Simulation summary

gamma-MgH2 (space group Pbcn, orthorhombic) (-2% equibiaxial strain in (001)) was studied in vdW-DF-cx, where its cell volume per atom equals 9.9 A^3/atom. Experiment gives unstrained MgH2 (P42/mnm) a volume of 10.27 Å³/atom (diffraction).

bismuth ruthenium titanium oxide (BiRuTi2O6) (space group R3, rhombohedral) was studied in SevenNet-l3i5 (machine-learned potential), where its frequency of the lowest Γ-point optical mode (negative values denote imaginary frequencies) equals 57.38 cm^-1.

GeSi5N8 (space group Pm, monoclinic) (+1.5% (001) biaxial strain, out-of-plane dimension fixed) was studied in GFN1-xTB (tight binding), where its calculated direct gap E_g,dir equals 3.785 eV.

Within DFT-PBEsol, a sheet of tungsten molybdenum selenide (WMoSe4) (uniaxial strain ε_yy = +1.5%, y in-plane and ⊥ shortest lattice vector) is found to have a frequency of the lowest Γ-point optical mode (negative values denote imaginary frequencies) of 99.96 cm^-1.

tantalum niobium oxide (TaNbO5) (space group P1, triclinic) (ordered, space group P1, 67% unlike pairs) was studied in DFT-PBE, where its ΔH_f equals -2.75 eV/atom.

intermetallic YMg3 (space group Fm-3m, cubic) (3 GPa) was studied in DFT-r2SCAN, where its a-axis lattice constant equals 7.152 Å, its mass density equals 2.938 g/cm3, its mean nearest-neighbour (NN) spacing equals 3.097 Å and its mean distance between the magnesium site and the 8 closest atoms equals 3.097 Å.

HfGeTi2Se8 (space group Pmm2, orthorhombic) was studied in DFT-r2SCAN (remark: doubtful: it includes the strain energy of another functional's geometry), where its ΔH_f equals -0.94 eV/atom.

cotunnite (PbCl2) (space group Pnma) (+1.5% biaxial strain in the (001) plane) was studied in DFT-r2SCAN, where its calculated direct gap E_g,dir equals 4.394 eV. Measurements on unstrained PbCl2 (orthorhombic, Pnma) find a band gap of 4.88 eV (298 K).

MnCoGeSi (space group P21, monoclinic) was studied in DFT-PBEsol, where its ΔH_f equals -0.39 eV/atom.

Within DFT-PBEsol, BaCd2PAs (space group P4mm, tetragonal) is found to have a calculated direct gap E_g,dir of 0.338 eV.

Within DFT-PBE, YCrO3 (space group Pnma) (remark: not the ground state) is found to have a largest local spin magnetic moment μ_spin of 2.355 Bohr magnetons. When it is measured, the ordered moment is 3 μB (orthorhombic perovskite, for Cr, neutron diffraction).

Within PBE+D3(BJ), CsCl-type CsBr is found to have a bulk modulus of 15 GPa. Experimentally, it has a bulk modulus of 16 GPa (cubic, 293 K, polycrystalline average calculated from single-crystal elastic data).

Within DFT-PBE, ZrGeSi (space group Fdd2, orthorhombic) is found to have a mass density of 6.091 g/cm3, a mean nearest-neighbour (NN) spacing of 2.705 Å, an a-axis lattice constant of 5.199 Å, a lattice parameter b of 9.110 Å, a c of 8.838 Å and a mean distance between the zirconium site and the 10 closest atoms of 2.882 Å.

Within rev-vdW-DF2, h-BN (+2% (0001) biaxial strain, out-of-plane dimension fixed) (remark: doubtful) is found to have a direction-averaged hole mass m_h (harmonic mean) of 0.965 m₀ and an elastic strain energy of 22.59 meV per atom.

Within DFT (LDA), cadmium tin sulfide (CdSnS3) (space group R3m, rhombohedral) ([1-100] axis strained uniaxially by -3%) is found to have a near-Fermi-level density of states (DOS, window half-width ≈ 0.2 eV) of 0.271 states/eV per atom, an elastic strain energy of 4.374 meV per atom and a σ_uniaxial (tensile > 0) of -2.179 GPa.

Ga2PSb (space group R3m) was studied in PW91, where its near-Fermi-level density of states (DOS, window half-width ≈ 0.2 eV) equals 0.049 states/eV per atom.

hafnium titanium vanadium silicide (HfTi2VSi4) (space group Pmm2, orthorhombic) was studied in RPBE, where its near-Fermi-level density of states (DOS, window half-width ≈ 0.2 eV) equals 0.546 states/eV per atom.

intermetallic IrPt4Al7 (space group P2/m, monoclinic) was studied in DFT-PBE, where its a-axis lattice constant equals 5.173 Å, its lattice parameter b equals 4.335 Å, its c equals 9.578 Å, its mass density equals 9.236 g/cm3, its mean nearest-neighbour (NN) spacing equals 2.502 Å and its interaxial angle β in the conventional cell equals 103.5 °.

intermetallic Lu2Pd2Sn (space group P4/mbm, tetragonal) was studied in DFT-r2SCAN, where its near-Fermi-level density of states (DOS, window half-width ≈ 0.2 eV) equals 0.459 states/eV per atom.

Within DFT-PBEsol, Fe6GeSi (space group P4/mmm, tetragonal) (-1% equibiaxial strain in (001)) is found to have a net spin moment of 1.53 μB per atom.

Within PBE+rVV10L, B1 InN is found to have a Hill-averaged Poisson ratio of 0.255, an isotropic aggregate V_P of 5.966 km/s, an isotropic aggregate V_S of 3.419 km/s and a Θ_D (elastic) of 482.1 K. When InN (P63mc) is measured, the Debye temperature is 660 K (298 K).

iron nickel titanium oxide (FeNiTi2O6) (space group R3, rhombohedral) (+2% equibiaxial strain in (0001)) was studied in DFT-PBE, where its largest local spin magnetic moment μ_spin equals 3.664 Bohr magnetons, its elastic strain energy equals 8.356 meV per atom and its mean biaxial stress (tension positive) equals 6.656 GPa.

Hf2GeSiO8 (space group I-4) (-2.4% biaxial strain in the (110) plane) was studied in MACE-MPA-0 (machine-learned potential), where its cell volume per atom equals 10.0 A^3/atom.

Within DFT-PBEsol, Mg3AsH3 (space group Pm-3m, cubic) is found to have a frequency of the lowest Γ-point optical mode (negative values denote imaginary frequencies) of -284.3 cm^-1 and an average high-frequency dielectric constant of 6.220.